First-principles data

## Ba2IrNbO6 (No. 225)
HSE06 results
computed least direct gap: 2.99 eV

## Ba2BiBr (No. 166)
HSE06 results
computed least direct gap: 1.45 eV

## Cs3MoN3 (C2/m)
HSE06 results
computed least direct gap: 2.24 eV

## Sr2NiTiO6 (No. 225)
HSE06 results
computed least direct gap: 1.67 eV

## HT-Li3InBr6
HSE06 results
computed least direct gap: 3.92 eV

## Nowotny–Juza lithium zinc arsenide
HSE06 results
computed least direct gap: 1.52 eV
density: 4.68 g/cm³
energy above competing phases: -118 meV/atom
lab value: band gap 1.51 eV, density 4.58 g/cm³ (zincblende)

## Cs3Nb2Cl15 (No. 150)
HSE06 results
computed least direct gap: 2.45 eV

## Ba2SrO3 (No. 139)
HSE06 results
computed least direct gap: 3.53 eV

## NaZnVO4 (No. 7)
r2SCAN results
computed least direct gap: 3.61 eV

## Dy3CuGeSe7 (No. 173)
HSE06 results
remark: 4f levels left out
computed least direct gap: 2.04 eV

## β-trisilicon tetranitride
HSE06 results
computed least direct gap: 6.03 eV
density: 3.21 g/cm³
lab value: density 3.194 g/cm³ (β, theoretical (X-ray) density); Si3N4 (γ, spinel, Fd-3m): band gap 5.05 eV (direct)

## NaLi2H3 (No. 12)
HSE06 results
computed least direct gap: 4.80 eV

## Ba3PCl3 (No. 221)
HSE06 results
computed least direct gap: 1.69 eV

## K2InAlF8 (P1)
HSE06 results
computed least direct gap: 7.61 eV

## CaMgTi2O6 (No. 146)
PBE0 results
computed least direct gap: 5.83 eV
density: 3.92 g/cm³

## lanthanum trichloride (LaCl3) (No. 221)
HSE06 results
computed least direct gap: 4.45 eV
lab value: LaCl3 (P63/m): optical gap 6.53 eV (10 K, luminescence excitation spectrum)